Computed values

- Pb₂FeO₂F₂ in I4/mmm: LDA+U largest spin moment on one atom 3.625 μB
- OsAlCl₆ in R3̄m: r2SCAN+rVV10 (remark: not the ground state) largest spin moment on one atom 0.689 μB
- GdCuOSe in P4/nmm, +0.75% strain applied along the [100] axis: r2SCAN largest spin moment on one atom 6.912 μB, energy relative to the unstrained cell 0.439 meV/atom, uniaxial stress, positive in tension 1.124 GPa
- CuAgMnSiTe₄ in I4̄: r2SCAN largest spin moment on one atom 4.516 μB
- Cu₂MnZrTe₄ in Fmm2: DD-PBE0 largest spin moment on one atom 4.291 μB
- FeInF₆ in R3̄: HSE06 (remark: not the ground state) largest spin moment on one atom 4.292 μB
- MnPtF6 in R-3, +1% uniaxial strain along [11-20]: AM05 largest spin moment on one atom 4.454 μB
- Ba₂LaRuO₆ in R3̄, (0001)-plane biaxial strain: -1.5%: r2SCAN+rVV10 (remark: not the ground state) largest spin moment on one atom 2.084 μB [experiment: unstrained Ba2LaRuO6 (P-1): ordered moment = 1.96 μB (powder, for Ru, neutron diffraction)]
- CaCoOS in Cmc2₁: r2SCAN largest spin moment on one atom 2.253 μB [experiment: CaCoOS (P63mc): ordered moment = 2.72 μB (for Co, 8 K, neutron powder diffraction)]
- Li2MnSnSe4 in I-4, -3% biaxial strain in the (001) plane: RS-DDH largest spin moment on one atom 4.501 μB
- Mg3VO4 in P2/c: AK13 largest spin moment on one atom 2.686 μB
- LiSrCuCl₅F in P1: HISS largest spin moment on one atom 0.948 μB, energy of mixing from LiSrCuF6 and LiSrCuCl6 in the P312 structure 0.591 meV/atom